First-principles data

| Crystal | Space group | Functional | Remark | Calculated band gap Eg [eV] | measured |
|---|---|---|---|---|---|
| Pt1 Sn1 Zr1 | Pnma | r²SCAN | - | 0.00 | - |
| ordered K0.5Na0.5N3 | P4/mcc | r²SCAN | - | 4.33 | - |
| Ru2 Si2 Th1 | I4/mmm | r²SCAN | - | 0.00 | - |
| SrTeO3 (strontium tellurite) | R3c | DD-r²SCANH with spin-orbit coupling | - | 4.76 | - |
| Ni3 Y1 Zn2 | P6/mmm | r²SCAN+rVV10 | - | 0.00 | - |
| Br4 Cl1 Cs1 | P21/m | HSE | - | 2.94 | - |
| Al3 Ba1 Pd1 | I4mm | GGA-PBEsol | - | 0.00 | - |
| Ag1 H2 Pd2 | P63/mmc | r²SCAN | - | 0.00 | - |
| C1 Cl2 Nb2 Pb1 | P-3m1 | r²SCAN+rVV10 | - | 0.00 | - |
| Al1 As2 Cs2 Li1 | Ibam | DD-RSH-CAM with spin-orbit coupling | - | 2.43 | - |
| zinc-blende ZnSe | F-43m | DD-RSH-CAM with spin-orbit coupling | - | 2.97 | band gap 2.7 eV (bulk) |
| Sb2Te3 | P-3m1 | HSE | - | 0.60 | Sb2Te3 (phase not stated): band gap 0.3 eV (approximate value, p-type) |
| beta-V2O5 | P21/m | HSE | - | 2.89 | V2O5 (layered bulk V2O5, Pmmn): optical gap 2.35 eV (optical measurement from earlier literature) |
| La1 S1 Sb1 | Imm2 | r²SCAN | - | 0.00 | - |
| KF | Fm-3m | HSE | - | 8.26 | band gap 10.9 eV |
| Li2Hg2AlP3 | Imm2 | HSE | - | 1.11 | - |
| K2ZnH4 | Pnma | HSE | - | 5.26 | - |
| MgRh6P4 | P-6m2 | r²SCAN | - | 0.00 | - |
| B2 Co2 Nd1 | P21/c | r²SCAN | 4f levels left out | 0.00 | - |
| F4 Hg2 Mo1 O2 | C2 | HSE | - | 3.07 | - |
| Os1 Ta2 W1 | Fm-3m | r²SCAN | - | 0.00 | - |
| Ba2 N3 | P-1 | DFT-LDA | - | 0.00 | - |
| ordered Sr0.5Ca0.5I0.5Br1.5 | P21 | r²SCAN+rVV10 | - | 4.54 | - |
| SiPCl | Pmn21 | r²SCAN+D4 | - | 2.62 | - |